Calculated properties

Q: What does PBE give for the (0001) surface of hcp Ni (P63/mmc) (6.0 Å film)?
A: The magnetic moment is 0.6 μB/atom.

Task: estimate the LDA result for a hcp cobalt(0001) slab (film thickness 7.9 Å).
Answer: magnetic moment 1.6 μB/atom

Task: estimate the PBE result for Mn3Pd2Au (Cmmm).
Answer: magnetic moment 2.1 μB/atom

Task: estimate the r²SCAN+rVV10 result for a two-dimensional structure of MoSn2S6 (molybdenum tin sulfide) (C2/m, no. 12) (2-layer slab).
Answer: magnetic moment 0.0 μB/atom

Q: What does LDA give for MnZnTe2 (P-3m1)?
A: The magnetic moment is 1.2 μB/atom.

Q: What does WC give for bcc iron?
A: The magnetic moment is 2.1 μB/atom.
When Fe (Im-3m) is measured, the saturation moment per atom is 2.2 μB (bcc, 0 K).

Task: estimate the PBEsol result for a (001) slab of Co-Pd compound Co2Pd (Immm, no. 71) (film thickness 11.9 Å).
Answer: magnetic moment 1.3 μB/atom

Q: What does PBEsol give for Rh2Co2NiPtAl6 (Imm2, no. 44)?
A: The magnetic moment is 0.1 μB/atom.

Task: estimate the PBE+U result for LiNbO3-type GaFeO3 (remark: not the ground state).
Answer: magnetic moment 1.0 μB/atom
As measured, GaFeO3 (orthorhombic Pc2_1n, Pna21) has a saturation moment per atom of 0.09 μB (ceramic, 5 K, vibrating sample magnetometry).

Task: estimate the PBEsol result for the (100) surface of LaCuCoGe2 (I-4m2) (4.1 Å film).
Answer: magnetic moment 0.0 μB/atom

Q: What does PBEsol give for a (100) slab of Fe-Co-Ni compound FeCoNi (I4mm, no. 107) (film thickness 6.1 Å)?
A: The magnetic moment is 1.7 μB/atom.

Q: What does LDA give for H4MnO2BrCl (Cm)?
A: The magnetic moment is 0.6 μB/atom.